Simulation summary

formula & symmetry & case & measured & theory & remark & theoretical band gap [eV] \\
\hline
TiS2 & C2/m & sheet, 1 layer & TiS2 (P-3m1): band gap 1.0 eV (film, 1 layer, ARPES) & HSE06+D3(BJ) & - & 0.78 \\
IrNiRhAl4 & Amm2 & - & - & HSE06 & - & 0.00 \\
bismuth indium oxide (BiInO3) & #161 & (11-20) facet, 8.8 Å thin film & - & HSE06 & - & 3.69 \\
Fe6BSiGe & P-6 & - & - & HSE06 & - & 0.00 \\
tantalum tungsten carbide (Ta4WC5) & #12 & (100) facet, 13.5 Å thin film & - & HSE06 & - & 0.00 \\
CsRbGeCl3Br & #38 & - & - & GW (G0W0 from PBE) & - & 2.67 \\
Hg3STe2 (010) surface & #36 & 11.5 Å thin film & - & LDA & - & 0.39 \\
Ir3Si & - & (101) film, about 11 Å thick, with Rh for the outermost Ir & - & HSE06 & - & 0.00 \\
vanadium fluoride (VF3) & #62 & - & - & r2SCAN+rVV10 & - & 0.37 \\
Zn3BPO7 & #8 & - & - & HLE16 & - & 5.24 \\
HBiSe2O6 & Cmc21 & sheet, 2 layers & - & HLE16 & - & 3.32 \\
MgAg2GeSe4 & I-4 & (100) surface, 8.9 Å film & - & HISS & - & 2.38 \\
AuAg4In intermetallic & #65 & (100) facet, 6.1 Å thin film & - & LDA & - & 0.00 \\
scandium nickel phosphide (ScNi8P2) & #12 & (001) facet, 13.4 Å thin film & - & PBEsol & - & 0.00 \\
Y2RhGa3 intermetallic & #194 & - & - & HSE06 & - & 0.00 \\
zirconium gallium nitride (Zr3GaN) & #63 & (110) facet, 12.9 Å thin film & - & r2SCAN & - & 0.00 \\
RuPdGa2 & Fm-3m & (110) surface, 6.4 Å film & - & HSEsol & - & 0.00 \\
MgMo4Ir5 intermetallic & #123 & (110) facet, 7.8 Å thin film & - & HISS & - & 0.00 \\
ErCu2Si2 & I4/mmm & - & - & SOGGA & - & 0.00 \\
ordered Sr1.5Ca0.5Zn & #99 & - & - & PBEsol & - & 0.00 \\
RhPd3 intermetallic & #139 & (100) facet, 3.9 Å thin film & - & HSE12s & - & 0.00 \\
ellisite (Tl3AsS3) & #160 & - & - & HSE06@PBE & - & 1.65 \\
dysprosium manganese germanide (DyMn2Ge2) & #139 & (100) facet, 3.9 Å thin film & - & PBEsol & - & 0.00 \\
TaSn intermetallic & #198 & (001) facet, 13.5 Å thin film & - & optB88-vdW & - & 0.00 \\
LaAgInGa & F-43m & (110) surface, 12.6 Å film & - & r2SCAN & - & 0.00 \\
Rh3In intermetallic & #139 & - & - & HSE06 & - & 0.00 \\
Cu8Sn intermetallic & #139 & (110) facet, 11.0 Å thin film & - & r2SCAN & - & 0.00 \\
PdAu2In intermetallic & #119 & (100) facet, 4.1 Å thin film & - & HSE06 & - & 0.00 \\
Co5Pd & P4/mmm & - & - & AM05 & - & 0.00 \\
tantalum nitride (Ta4N5) & - & (100)-oriented film, roughly 14 angstroms thick & - & r2SCAN & - & 0.00 \\
MnRu3 intermetallic & #59 & (100) facet, 8.3 Å thin film & - & r2SCAN & doubtful & 0.00 \\
cobalt selenide (Co2Se3) & #167 & (0001) facet, 10.3 Å thin film & - & HSE06 & doubtful & 0.42 \\